DFT results

| Compound | Space group | Method | Result | measured |
|---|---|---|---|---|
| BiOI | #166 | DD-r2SCANH with spin-orbit coupling | excess of the least direct gap over the band gap by DD-r2SCANH 0.24 eV | - |
| Li2MnVO4 | Pc | r2SCAN+U | density 4.15 g/cm³ | - |
| gamma′-Ni4N | - | PBEsol | formation energy 0.04 eV per atom | - |
| Lu3S4I | #9 | PBE | density 5.99 g/cm³; energy above competing phases 95 meV/atom; cohesive energy 5.09 eV/atom | - |
| Tl2AgCuTe2 | Pmn21 | HSE06 | computed band gap 1.01 eV | - |
| K2S2O7 | Imm2 | HSE06 | volume 17.6 Å³ per atom | K2S2O7 (C2/c): volume = 14.95 Å³/atom (diffraction) |
| NaMoO3 | #2 | r2SCAN+U | formation energy -2.07 eV per atom | - |
| Mn(AsF6)F2 | #12 | r2SCAN+U | computed band gap 2.76 eV | - |